Simulation summary

[GGA-PBEsol] Pt2Mn3W3 [P-6m2], +3% biaxial strain in the (11-20) plane: volume = 14.2 Å³/atom
[r2SCAN meta-GGA] ZrS2 [Fm-3m]: volume = 20.4 Å³/atom
[EAM (force field)] epsilon-Fe, +3% uniaxial strain along [11-20]: softest optical mode frequency at q = 0 (negative if unstable) = 112.0 cm-1
[r2SCAN meta-GGA] cubic ZnSe, -3% biaxial strain in the (001) plane: energy relative to the unstrained structure = 12.03 meV atom⁻¹, average in-plane normal stress (+ tensile, − compressive) = -2.748 GPa
[GGA-PBE] Al2Ga3InN6 [Cm], +2% uniaxial strain along [010], other dimensions held: average electron effective mass = 0.17 mₑ
[r2SCAN meta-GGA] ordered Ta3.5Nb0.5CN [Pm], -1.2% biaxial strain in the (010) plane: longest C bond length in the first coordination shell = 2.181 Å, ε⊥ (normal to the (010) plane) = 0.900 %
[GGA-PBEsol] Cu2Co3 [C2/m]: volume = 10.9 Å³/atom
[MACE-MPA-0 (machine-learned potential)] Ti2N2O [Cmc21]: softest optical mode frequency at q = 0 (negative if unstable) = 79.78 cm-1
[GGA-PBE] PbHg4S5 [Imm2], +1% biaxial strain in the (100) plane: longest S bond length in the first coordination shell = 2.918 Å, ε⊥ (normal to the (100) plane) = -1.020 %
[GGA-PBEsol] GeSiO4 [C2], +1.5% biaxial strain in the (001) plane: energy relative to the unstrained structure = 0.980 meV atom⁻¹, average in-plane normal stress (+ tensile, − compressive) = 0.880 GPa
[GGA-PBEsol] Zr5HfN6 [P2/m]: a-axis lattice constant = 5.566 Å, lattice parameter b = 3.212 Å, c lattice constant = 7.872 Å, calculated density = 8.479 g/cc, average nearest-neighbor distance = 2.258 Å, lattice angle β of the conventional cell = 90.01 °
[GGA-PBEsol] RbPbI2Br [Pmmm], at 3 GPa: calculated VBM–CBM gap = 1.40 eV
[DFT-LDA] Cd3Cu3P4 [P-42m]: density of states N(E) averaged over approximately EF ± 0.2 eV = 0.461 states/eV per atom
[r2SCAN meta-GGA] ordered NbAs0.25P0.75 [Pmm2]: formation enthalpy = -1.02 eV/atom
[GGA-PBE] 21R-SiC [R3m], +0.75% uniaxial strain along [1-100]: calculated VBM–CBM gap = 1.80 eV [lab value: unstrained SiC (21R, R3m): band gap 2.86 eV (4.2 K, indirect, exciton gap (exciton binding energy not added))]
[MEAM (force field)] CoFe4 [Fmmm], -1% uniaxial strain along [010]: volume = 11.6 Å³/atom
[GGA-PBEsol] MgGeO3 [R32], +1.2% biaxial strain in the (0001) plane: volume = 9.9 Å³/atom [lab value: unstrained MgGeO3 (C2/c): volume 10.88 Å³/atom (293 K, diffraction)]
[GGA-PBE] GaInAlN3 [P3m1]: formation enthalpy = -0.19 eV/atom
[non-SCC DFTB (tight binding)] α-quartz SiO2, -2.4% biaxial strain in the (0001) plane: energy relative to the unstrained structure = 3.525 meV atom⁻¹, average in-plane normal stress (+ tensile, − compressive) = -2.026 GPa
[GGA-PBEsol] rutile MgF2, -1.2% biaxial strain in the (001) plane (remark: without LO-TO splitting): top zone-centre optical mode = 523 cm-1 [lab value: unstrained MgF2 (P42/mnm): highest zone-centre phonon 515 cm⁻¹ (polarized Raman scattering at room temperature)]
[WC] Bi3Sb [Cm], +2.25% uniaxial strain along [100], other dimensions held (remark: doubtful): density of states N(E) averaged over approximately EF ± 0.2 eV = 0.102 states/eV per atom
[MS2] Cu2NiO3 [P42/mmc] (remark: doubtful: it includes the strain energy of another functional's geometry): formation enthalpy = -0.77 eV/atom
[GGA-PBE] Li3As [Fm-3m]: volume = 14.6 Å³/atom [lab value: Li3As (P63/mmc): volume 16.27 Å³/atom (diffraction)]
[GGA-PBE] RuMoSi [F-43m]: softest optical mode frequency at q = 0 (negative if unstable) = 220.0 cm-1